Computed values

LaGdAl2O6 (R32, No. 155)
functional: r²SCAN
remark: the magnetic order is undecided
largest atomic moment: 6.88 μB
magnetisation: 0.77 T
lead of parallel spins over the best other order: 0.0 meV per magnetic atom

MnPd9 (P4/m, No. 83)
functional: r²SCAN
largest atomic moment: 4.18 μB
magnetisation: 0.56 T
size of the spin polarisation at Fermi level: 44 %
lead of parallel spins over the best other order: 34 meV per magnetic atom

Y2ZrIr (Pnma, No. 62)
functional: r²SCAN
remark: the magnetic order is undecided
largest atomic moment: 0.06 μB
magnetisation: 0.03 T
size of the spin polarisation at Fermi level: 8 %

MnCoGe (Pnma)
functional: GGA-PBEsol
largest atomic moment: 2.94 μB
magnetisation: 1.13 T
size of the spin polarisation at Fermi level: 37 %
lead of parallel spins over the best other order: 33 meV per magnetic atom
experimental value: ordered moment 3.54 μB (for Mn, 1.2 K, neutron powder diffraction), saturation moment per atom 1.387 μB (polycrystal, 5 K, SQUID magnetometry)

Mn6WO12 (R-3, No. 148)
functional: r²SCAN
largest atomic moment: 3.29 μB
magnetisation: 0.00 T
lead of parallel spins over the best other order: -4 meV per magnetic atom

K3BaCoHf4O12 (P3m1, No. 156)
functional: r²SCAN+rVV10
largest atomic moment: 2.78 μB
magnetisation: 0.00 T

CuHg3O4 (P2_1/c, No. 14)
functional: r²SCAN+U
largest atomic moment: 0.64 μB
magnetisation: 0.00 T
lead of parallel spins over the best other order: -18 meV per magnetic atom

NiMn4O5 (R-3m, No. 166)
functional: r²SCAN+U
largest atomic moment: 4.24 μB
magnetisation: 0.00 T
lead of parallel spins over the best other order: -80 meV per magnetic atom

chromium nitride (P-6m2, No. 187)
functional: r²SCAN
largest atomic moment: 1.79 μB
magnetisation: 0.00 T
size of the spin polarisation at Fermi level: 0.00 %
lead of parallel spins over the best other order: -78 meV per magnetic atom
experimental value: CrN (phase not stated): ordered moment 2.4 μB (for Cr, 77 K)

cubic perovskite CaCoH3
functional: r²SCAN
largest atomic moment: 1.40 μB
magnetisation: 0.00 T
lead of parallel spins over the best other order: -329 meV per magnetic atom

BiMnSbO6 (P312, No. 149)
functional: r²SCAN+rVV10
largest atomic moment: 2.49 μB
magnetisation: 0.00 T
lead of parallel spins over the best other order: -10 meV per magnetic atom

TiTa2O6 (P4_2/mnm, No. 136)
functional: r²SCAN
largest atomic moment: 0.90 μB
magnetisation: 0.00 T
lead of parallel spins over the best other order: -33 meV per magnetic atom

spinel manganese gallate
functional: r²SCAN+U
largest atomic moment: 4.05 μB
magnetisation: 0.00 T
lead of parallel spins over the best other order: -24 meV per magnetic atom
experimental value: ordered moment 3.6 μB (spinel, for Mn, Mn2+ on tetrahedral A sites, neutron diffraction)

Fe7Sn (Im-3m, No. 229)
functional: r²SCAN
largest atomic moment: 2.85 μB
magnetisation: 2.08 T
size of the spin polarisation at Fermi level: 21 %
lead of parallel spins over the best other order: 156 meV per magnetic atom

Mg2MnNb2O8 (C2/c)
functional: r²SCAN+U
largest atomic moment: 4.20 μB
magnetisation: 0.00 T
lead of parallel spins over the best other order: -2 meV per magnetic atom

Y4RhH12 (Im-3m, No. 229)
functional: r²SCAN
largest atomic moment: 0.57 μB
magnetisation: 0.20 T
size of the spin polarisation at Fermi level: 20 %

KNiO2 (Pmmn)
functional: r²SCAN+U
largest atomic moment: 1.78 μB
magnetisation: 0.00 T
lead of parallel spins over the best other order: -129 meV per magnetic atom

KCr3S3 (P6_3/m, No. 176)
functional: r²SCAN
largest atomic moment: 3.05 μB
magnetisation: 0.00 T
lead of parallel spins over the best other order: -353 meV per magnetic atom

FeB2 (Pmmn)
functional: r²SCAN
largest atomic moment: 0.46 μB
magnetisation: 0.00 T
size of the spin polarisation at Fermi level: 0.00 %
lead of parallel spins over the best other order: -14 meV per magnetic atom

FeCoB (P4/mbm, No. 127)
functional: r²SCAN
largest atomic moment: 2.47 μB
magnetisation: 1.64 T
size of the spin polarisation at Fermi level: 70 %
lead of parallel spins over the best other order: 116.9 meV per magnetic atom

MnGa2S4 (I-4)
functional: HSE
largest atomic moment: 4.34 μB
magnetisation: 0.00 T
lead of parallel spins over the best other order: -4 meV per magnetic atom

GdAuO3 (Pbcm, No. 57)
functional: r²SCAN
largest atomic moment: 6.87 μB
magnetisation: 0.00 T
lead of parallel spins over the best other order: -1 meV per magnetic atom

SrFeCuAs2 (Cccm, No. 66)
functional: r²SCAN
largest atomic moment: 2.93 μB
magnetisation: 0.00 T
size of the spin polarisation at Fermi level: 0.00 %
lead of parallel spins over the best other order: -157 meV per magnetic atom

MoFe2B2 (P4/mbm)
functional: r²SCAN
largest atomic moment: 2.69 μB
magnetisation: 0.00 T
size of the spin polarisation at Fermi level: 0.00 %
lead of parallel spins over the best other order: -40 meV per magnetic atom